Simulation summary

NdNi2SbO6 (space group P-1) by r2SCAN+U+rVV10 → average volume per atom 11.8 A^3/atom
Hf4Ta2ReC3N2 (space group P63/mmc) by r²SCAN → average volume per atom 12.7 A^3/atom
Co2IrO4 (space group Imma) by r2SCAN+U → average volume per atom 11.1 A^3/atom
Mg2ScCr3O6(CO3)2 (space group P1) by r²SCAN → average volume per atom 10.1 A^3/atom
CuF (space group Fm-3m) by r²SCAN → average volume per atom 11.3 A^3/atom
VMo2Cr (space group Fm-3m) by r²SCAN → average volume per atom 13.9 A^3/atom
Li4RhH4 (space group I4/m) by r²SCAN → average volume per atom 8.8 A^3/atom; vs measured: volume = 9.18 Å³/atom (diffraction)
InBS3 (space group C2/c) by r2SCAN+rVV10 → average volume per atom 19.3 A^3/atom
Ta2MoC2 (space group P4/m) by r²SCAN → average volume per atom 12.4 A^3/atom
GaGeNbO6 (space group P321), spin-unpolarized by r2SCAN+U → average volume per atom 10.2 A^3/atom
NiB4N4 (space group Pmm2) by r²SCAN → average volume per atom 6.5 A^3/atom
Ca4V3O7 (space group R-3m) by r2SCAN+U → average volume per atom 11.9 A^3/atom
InReS3 (space group I-4m2) by r2SCAN+rVV10 → average volume per atom 22.2 A^3/atom
NiGaO3 (space group Pna2_1) by r2SCAN+U → average volume per atom 9.8 A^3/atom
AgTaSb2Te6 (space group P3) by r2SCAN+rVV10 → average volume per atom 29.8 A^3/atom
La2FeCrO6 (space group P2_1/c) by r2SCAN+U → average volume per atom 12.0 A^3/atom
PdRuMoO6 (space group P1) by r²SCAN → average volume per atom 11.5 A^3/atom
Sn2Ge2Sb5 (space group P3m1) by r2SCAN+rVV10 → average volume per atom 29.7 A^3/atom
Pb3YBiSe3 (space group Pm-3m) by r2SCAN+rVV10 → average volume per atom 29.6 A^3/atom
Ge2BN3Cl2 (space group P321), spin-unpolarized by r2SCAN+rVV10 → average volume per atom 20.3 A^3/atom
Ca3Ag4Si3 (space group P4/mmm) by r²SCAN → average volume per atom 22.1 A^3/atom
Ra2ThO4 (space group Pbam) by HSE → average volume per atom 20.4 A^3/atom
KBa3CrTiRu2O12 (space group Cmme) by r²SCAN → average volume per atom 12.4 A^3/atom
Pd2SnRuTe6 (space group P2/m) by r2SCAN+rVV10 → average volume per atom 24.9 A^3/atom